| Formula | Symmetry | Case | Functional | Remark | top zone-centre optical mode [cm^-1] | experiment |
|---|---|---|---|---|---|---|
| Te | P3121 | applied [0001]–[1-100] shear of +3% | PET-OMat-S (machine-learned potential) | without LO-TO splitting | 135 | unstrained Te (crystalline tellurium (helical chains), P3121): highest zone-centre phonon = 144 cm⁻¹ (Raman spectroscopy) |
| LaSe2 | Immm | +1.5% equibiaxial strain in (010) | PBEsol | without LO-TO splitting | 277 | - |
| AlAs2Ga2InSb2 | Cm | -3% strain along the [001] axis, no transverse cell relaxation | r²SCAN | without LO-TO splitting | 356 | - |
| MgSe2Te2Zn3 | Pm | at the lattice parameters of CdZn3Se2Te2 | r²SCAN | without LO-TO splitting | 272 | - |
| ZnZr3 | Pmmm | - | HSE06 | without LO-TO splitting | 192 | - |
| O2Si | R32 | at 10 gigapascals | PBEsol | without LO-TO splitting | 1205 | O2Si (rutile (stishovite), P42/mnm) at ambient pressure: highest zone-centre phonon = 967 cm⁻¹ (Raman scattering) |
| F6HgMo | R-3m | - | SevenNet-0 (machine-learned potential) | without LO-TO splitting | 633 | - |
| Zr2NiAl8 | P4/mmm | - | EAM (force field) | without LO-TO splitting | 283 | - |
| CdHgSb4Sn2 | I-4 | - | PBEsol | without LO-TO splitting | 176 | - |
| As2GaIn5Sb4 | C2 | +3% equibiaxial strain in (001) | PET-OMAD-S (machine-learned potential) | without LO-TO splitting | 205 | - |
| AgF6Te | Fm-3m | - | SevenNet-0 (machine-learned potential) | without LO-TO splitting | 427 | - |
| B2NP | I-42d | - | r²SCAN | without LO-TO splitting | 930 | - |
| AlAs3Ga3P | Pmm2 | - | GFN1-xTB (tight binding) | without LO-TO splitting | 376 | - |
| HfMo4 | R-3m | - | PBEsol | without LO-TO splitting | 237 | - |
| N3NbTaV | Cm | - | PET-OMAD-S (machine-learned potential) | without LO-TO splitting | 660 | - |
| Pd2NiGa | P4/mmm | - | HSE06 | without LO-TO splitting | 235 | - |